Simulation summary

## NaAlSe2 in R-3m, rhombohedral
PBEsol results
remark: without LO-TO splitting
ω_max(Γ): 372 cm-1

## MgCd2HgS4 in Amm2, orthorhombic
PBEsol results
transverse acoustic velocity v_T in polycrystalline form: 1.858 km/s
Debye temperature from elastic constants: 215.2 K

## VMo2N3 in R32, rhombohedral
PBEsol results
lowest q = 0 optical phonon frequency ν_opt (minus sign if imaginary): 254.1 cm-1
phonon-limited basal-plane resistivity at 300 K: 13.77 micro-ohm cm
phonon-limited resistivity along the c axis at 300 K: 10.13 micro-ohm cm
EPC constant λ: 0.499
mean free path l_e of conduction electrons at 300 K: 6.106 nm

## MgGa2SiSb4 in I-42m, tetragonal
r²SCAN+D3(BJ)-ATM results
harmonic mean of the directional hole effective masses: 0.121 m0

## TaNbMoSi6 in P2, monoclinic
r2SCAN results
EPC constant λ: 0.317
mean free path l_e of conduction electrons at 300 K: 7.722 nm

## Ga3AlP3Sb in Amm2, orthorhombic
MACE-MPA-0 (machine-learned potential) results
remark: without LO-TO splitting
ω_max(Γ): 385 cm-1

## MgMnCo2 in P4/mmm
HSE06 results
remark: doubtful: it relaxed to a cell whose proportions differ from the given one's by over 8%
transverse acoustic velocity v_T in polycrystalline form: 3.016 km/s
Debye temperature from elastic constants: 398.8 K

## In3GaP3Sb in R3m, rhombohedral, +3% uniaxial strain along [1-100]
WC results
computed energy band gap: 0.0 eV

## Mg5ZnS2Te4 in Cm, monoclinic
HSE06 results
heat of formation: -1.1 eV atom⁻¹

## CaMgSeS in Amm2, orthorhombic, -2.4% uniaxial strain along [010]
rSCAN results
volume per atom: 24 Å³/atom

## KSrNb2O6 in P4/mmm, tetragonal
HSE06 results
computed energy band gap: 0.0 eV

## GaAlBiSb in Cc, monoclinic, +4.5% shear strain between [001] and [010]
r2SCAN results
E_strain: 6.142 meV atom⁻¹
shear stress component: 1.423 GPa

## ZrGe2N4 in R3m, rhombohedral
r2SCAN results
remark: doubtful
harmonic mean of the directional hole effective masses: 0.545 m0

## Sc2SnC in R-3m
SevenNet-0 (machine-learned potential) results
heat of formation: -0.7 eV atom⁻¹

## La2Y3LiS8 in P1, triclinic
r2SCAN results
max. Γ phonon freq. (computed cell): 310.1 cm-1

## SrInAlGe2 in P3m1
WC results
volume per atom: 25 Å³/atom

## MgZnO2 in P4/nmm, tetragonal, -2% biaxial strain in the (001) plane
PBEsol results
E_strain: 7.894 meV atom⁻¹
mean biaxial stress (tension positive): -6.364 GPa

## In2Ga2AlP5 in I-4m2, tetragonal
HSE06 results
volume per atom: 22 Å³/atom

## VClBr3 in Pmn21, orthorhombic
PBEsol+SOC results
average DOS within approximately ±0.2 eV of the Fermi level: 0.956 states/eV per atom
maximum spin magnetic moment on a single atom: 1.003 μ_B
magnitude of the largest atomic orbital magnetic moment: 0.018 μ_B

## Mg2Pb2SnS5 in R3m, +1.2% uniaxial strain along [0001]
HSE06 results
computed E_g (direct): 1.308 eV
E_strain: 0.825 meV atom⁻¹
stress along the uniaxial loading direction (positive for tension): 0.988 GPa

## Ba4SeTe3 in Pmmm, orthorhombic, at 3 GPa
r2SCAN results
static dielectric constant ε_0: 11

## Mn3NiN in P-4m2, tetragonal
MACE-MPA-0 (machine-learned potential) results
remark: doubtful
volume per atom: 11 Å³/atom
observed: Mn3NiN (Pm-3m): volume = 11.74 Å³/atom (diffraction)

## Mg2SeTe in P3m1, trigonal, -1.5% biaxial strain in the (0001) plane
PBEsol results
computed energy band gap: 1.6 eV

## Si6C3Sn2Ge in Fmm2, orthorhombic
PET-MAD-S 1.6 (machine-learned potential) results
heat of formation: 0.4 eV atom⁻¹